{"formula": "K2LiIrBr6", "sg": "P-3m1", "xc": "DFT-PBEsol", "harmonic mean of the directional hole effective masses [mₑ]": 1.952, "elastic constant C11 [GPa]": 27.35, "elastic constant C12 [GPa]": 9.43, "elastic constant C13 [GPa]": 3.94, "elastic constant C33 [GPa]": 21.31}
{"formula": "Zn2BiSbO6", "sg": "R-3, no. 148", "xc": "SevenNet-0 (machine-learned potential)", "remark": "without LO-TO splitting", "highest-frequency Γ mode without LO–TO splitting [1/cm]": 612}
{"formula": "Rb3Ag3Sb2", "sg": "R-3m", "xc": "DSH", "calculated energy gap [eV]": 2.13}
{"formula": "2H-SnS2", "sg": "P-3m1", "case": "+0.8% uniaxial strain along [11-20]", "xc": "DD-RSH-CAM", "calculated direct gap E_g,dir [eV]": 2.982, "experiment": "unstrained SnS2 (CdI2 type, P-3m1): smallest direct gap = 2.88 eV (single crystal, forbidden direct transitions, optical absorption)"}
{"formula": "Ru8Ga", "sg": "I4/mmm, no. 139", "case": "on the lattice of Cu8Ga", "xc": "SevenNet-l3i5 (machine-learned potential)", "min. optical phonon freq. at Γ (imag. as negative) [1/cm]": 138.4}
{"formula": "MoP", "sg": "P-6m2", "xc": "TM", "mean atomic volume [Å^3/atom]": 14.2, "experiment": "volume = 14.35 Å³/atom (diffraction)"}
{"formula": "WS2", "sg": "R-3m", "xc": "DFT-HSE06", "calculated energy gap [eV]": 0.00, "experiment": "WS2 (P63/mmc): band gap = 1.38 eV"}
{"formula": "BaZrPb2O6", "sg": "P4mm", "xc": "PBEsol0", "mean atomic volume [Å^3/atom]": 14.6}
{"formula": "ordered RbSe0.75S0.25", "sg": "P3m1, no. 156", "xc": "DFT-HSE06", "min. optical phonon freq. at Γ (imag. as negative) [1/cm]": 35.28}
{"formula": "Zn6SeS5", "sg": "P-62m, no. 189", "xc": "DFT-PBEsol", "formation energy [eV per atom]": -0.51}
{"formula": "wurtzite-stannite MgCu2SiS4", "case": "-3.6% biaxial strain in the (010) plane", "xc": "DFT-r2SCAN", "energy difference ΔE with respect to the unstrained lattice [meV atom⁻¹]": 20.23, "mean in-plane stress (negative in compression) [GPa]": -4.755}
{"formula": "Na2PbSnCl6", "sg": "R3", "xc": "DFT-r2SCAN", "remark": "without LO-TO splitting", "highest-frequency Γ mode without LO–TO splitting [1/cm]": 232}
{"formula": "La2Cu2GeSn", "sg": "P-6m2, no. 187", "xc": "DFT-r2SCAN", "mean atomic volume [Å^3/atom]": 23.6}
{"formula": "HfZrCSb", "sg": "P-6m2, no. 187", "xc": "r²SCAN-L", "mean atomic volume [Å^3/atom]": 17.7}
{"formula": "LaIrGeN", "sg": "P4/nmm, no. 129", "xc": "DFT-HSE06", "remark": "without LO-TO splitting", "highest-frequency Γ mode without LO–TO splitting [1/cm]": 685}
{"formula": "AlB5P5As", "sg": "Pm, no. 6", "case": "+2% uniaxial strain along [010]", "xc": "HISS", "calculated direct gap E_g,dir [eV]": 1.143, "energy difference ΔE with respect to the unstrained lattice [meV atom⁻¹]": 5.165, "applied uniaxial stress (σ > 0 for tension) [GPa]": 6.206}
{"formula": "ZrHf2S2Se4", "sg": "P3m1, no. 156", "xc": "rVV10", "formation energy [eV per atom]": -1.42}
{"formula": "ZnGaNO", "sg": "Pca21", "xc": "BLYP", "remark": "doubtful: it includes the strain energy of another functional's geometry", "formation energy [eV per atom]": -1.14}
{"formula": "CoPt2Ni", "sg": "P2/m", "case": "+1.2% biaxial strain in the (001) plane", "xc": "DFT-HSE06", "min. optical phonon freq. at Γ (imag. as negative) [1/cm]": 98.27}
{"formula": "MgSnZn2Te4", "sg": "C2/m, no. 12", "xc": "DFT-r2SCAN", "mean atomic volume [Å^3/atom]": 26.2}
{"formula": "ZrNiAl", "sg": "P6_3/mmc, no. 194", "xc": "DFT-PBEsol", "ρλ figure of merit for basal-plane transport [10⁻¹⁶ Ω m²]": 16.35, "ρλ product along [001] [10⁻¹⁶ Ω m²]": 9.216, "isotropic Poisson ratio (VRH)": 0.381}
{"formula": "BeAgVO4", "sg": "I-4, no. 82", "xc": "DFT (LDA)", "min. optical phonon freq. at Γ (imag. as negative) [1/cm]": 77.24, "average high-frequency dielectric constant": 4.839, "zero-frequency electronic refractive index (directional average)": 2.200, "double refraction (n_e − n_o)": -0.318}
{"formula": "RbInGeBr6", "sg": "P312, no. 149", "xc": "LAK", "remark": "doubtful: it relaxed to a cell whose proportions differ from the given one's by over 8%", "harmonic mean of the directional hole effective masses [mₑ]": 4.216}
{"formula": "scheelite-type scandium vanadate", "case": "+1.5% biaxial strain in the (001) plane, other dimensions held", "xc": "PBEsol+U", "energy difference ΔE with respect to the unstrained lattice [meV atom⁻¹]": 5.653, "mean in-plane stress (negative in compression) [GPa]": 6.080}